DFT results

r2SCAN+U predicts that βII-lithium manganese orthosilicate (at T = 300 K) has a lattice thermal conductivity κ_L in the a direction of 14 W/m·K, a lattice thermal conductivity κ_l in the b direction of 6.8 W/m·K and a c-axis lattice thermal conductivity of 11 W/m·K.
r2SCAN+U predicts that Co1 Ge1 O6 Ru1 [P-31c] (at T = 300 K) (remark: metallic, and in good metals electrons carry most of the heat; the lattice part leaves out scattering by electrons, so may be too high) has a κ_L of 8.6 W/m·K, a κ_lat without phonon-isotope scattering of 8.7 W/m·K, a phonon thermal conductivity κ_ph in grains of size 100 nm of 5.6 W/m·K, a thermal diffusivity α (lattice only) of 2.9 mm²/s, an isochoric volumetric heat capacity of 3.01 MJ/(m³ K) and a heat-capacity-weighted mean anharmonic linewidth relative to frequency (%) of 1.8.
DFT (r2SCAN) gives Cd1 Cu2 S1 Se3 Sn1 [Cm] (at T = 300 K) a κ_L of 4.9 W/m·K, a κ_lat without phonon-isotope scattering of 4.9 W/m·K, a phonon thermal conductivity κ_ph in grains of size 100 nm of 2.0 W/m·K, a thermal diffusivity α (lattice only) of 3.0 mm²/s, an isochoric volumetric heat capacity of 1.66 MJ/(m³ K) and a heat-capacity-weighted mean anharmonic linewidth relative to frequency (%) of 3.9.
r2SCAN+rVV10 gives Cs1 Dy1 S2 [R-3m] (at T = 600 K) a κ_L of 1.8 W/m·K, a κ_lat without phonon-isotope scattering of 1.8 W/m·K, a phonon thermal conductivity κ_ph in grains of size 100 nm of 1.5 W/m·K, a thermal diffusivity α (lattice only) of 1.3 mm²/s, an isochoric volumetric heat capacity of 1.43 MJ/(m³ K) and a heat-capacity-weighted mean anharmonic linewidth relative to frequency (%) of 4.0.
r2SCAN+rVV10 predicts that Be1 Ge1 Sb2 [I-42d] (at T = 300 K) has a lattice thermal conductivity κ_L in the a direction of 38 W/m·K, a lattice thermal conductivity κ_l in the b direction of 38 W/m·K and a c-axis lattice thermal conductivity of 36 W/m·K.
DFT (r2SCAN) predicts that Ag2In2GeO6 [C2/m] (at 300 K) has a κ_L of 9.8 W/m·K, a κ_lat without phonon-isotope scattering of 9.9 W/m·K, a phonon thermal conductivity κ_ph in grains of size 100 nm of 5.7 W/m·K, a thermal diffusivity α (lattice only) of 4.4 mm²/s, an isochoric volumetric heat capacity of 2.25 MJ/(m³ K) and a heat-capacity-weighted mean anharmonic linewidth relative to frequency (%) of 2.7.
DFT (r2SCAN) predicts that F6 In1 Rh1 [R-3] (at T = 600 K) has a lattice thermal conductivity κ_L in the a direction of 3.4 W/m·K, a lattice thermal conductivity κ_l in the b direction of 3.4 W/m·K and a c-axis lattice thermal conductivity of 5.0 W/m·K.
r2SCAN+rVV10 predicts that Ba1 In2 Te4 [Cccm] (at T = 300 K) has a lattice thermal conductivity κ_L in the a direction of 2.0 W/m·K, a lattice thermal conductivity κ_l in the b direction of 1.2 W/m·K and a c-axis lattice thermal conductivity of 1.2 W/m·K.
DFT (r2SCAN) gives Hf2ZrN4 [Cmcm] (at 300 K) a κ_L of 13 W/m·K, a κ_lat without phonon-isotope scattering of 13 W/m·K, a phonon thermal conductivity κ_ph in grains of size 100 nm of 9.1 W/m·K, a thermal diffusivity α (lattice only) of 4.9 mm²/s, an isochoric volumetric heat capacity of 2.63 MJ/(m³ K) and a heat-capacity-weighted mean anharmonic linewidth relative to frequency (%) of 1.7.
DFT (r2SCAN) gives Nb1 O6 Sm1 Sr2 [P2_1/c] (at T = 300 K) a κ_L of 2.3 W/m·K, a κ_lat without phonon-isotope scattering of 2.3 W/m·K, a phonon thermal conductivity κ_ph in grains of size 100 nm of 1.9 W/m·K, a thermal diffusivity α (lattice only) of 0.96 mm²/s, an isochoric volumetric heat capacity of 2.36 MJ/(m³ K) and a heat-capacity-weighted mean anharmonic linewidth relative to frequency (%) of 4.1.
DFT (r2SCAN) gives Ta2Co [I4/mcm] (at 600 K) (remark: metallic, and in good metals electrons carry most of the heat; by r2SCAN, their part is 15 W/(m K) at 300 K; the lattice part leaves out scattering by electrons, so may be too high) a lattice thermal conductivity κ_L in the a direction of 6.9 W/m·K, a lattice thermal conductivity κ_l in the b direction of 6.9 W/m·K and a c-axis lattice thermal conductivity of 13 W/m·K.
DFT (r2SCAN) gives magnesium sulphate (MgSO4) [Pnma] (at T = 300 K) a lattice thermal conductivity κ_L in the a direction of 5.0 W/m·K, a lattice thermal conductivity κ_l in the b direction of 6.1 W/m·K and a c-axis lattice thermal conductivity of 6.1 W/m·K.
DFT (r2SCAN) gives Ca3 Ga2 N4 [C2/c] (at T = 300 K) a κ_L of 4.7 W/m·K, a κ_lat without phonon-isotope scattering of 4.8 W/m·K, a phonon thermal conductivity κ_ph in grains of size 100 nm of 3.4 W/m·K, a thermal diffusivity α (lattice only) of 1.9 mm²/s, an isochoric volumetric heat capacity of 2.44 MJ/(m³ K) and a heat-capacity-weighted mean anharmonic linewidth relative to frequency (%) of 2.3.
r2SCAN+rVV10 gives Mg4 Mn1 Se1 Te4 [I-4] (at T = 300 K) a κ_L of 8.1 W/m·K, a κ_lat without phonon-isotope scattering of 8.3 W/m·K, a phonon thermal conductivity κ_ph in grains of size 100 nm of 3.3 W/m·K, a thermal diffusivity α (lattice only) of 6.5 mm²/s, an isochoric volumetric heat capacity of 1.24 MJ/(m³ K) and a heat-capacity-weighted mean anharmonic linewidth relative to frequency (%) of 0.97.
r2SCAN+U predicts that Cl3 Fe1 K1 [Pnma] (at T = 300 K) has a κ_L of 1.1 W/m·K, a κ_lat without phonon-isotope scattering of 1.1 W/m·K, a phonon thermal conductivity κ_ph in grains of size 100 nm of 0.99 W/m·K, a thermal diffusivity α (lattice only) of 0.68 mm²/s, an isochoric volumetric heat capacity of 1.65 MJ/(m³ K) and a heat-capacity-weighted mean anharmonic linewidth relative to frequency (%) of 4.6.
DFT (r2SCAN) predicts that X1-neodymium monosilicate (at T = 300 K) has a lattice thermal conductivity κ_L in the a direction of 3.3 W/m·K, a lattice thermal conductivity κ_l in the b direction of 2.8 W/m·K and a c-axis lattice thermal conductivity of 3.8 W/m·K. As measured, it has a thermal conductivity of 2.26 W/(m K) (polycrystal, 295 K, hot disk).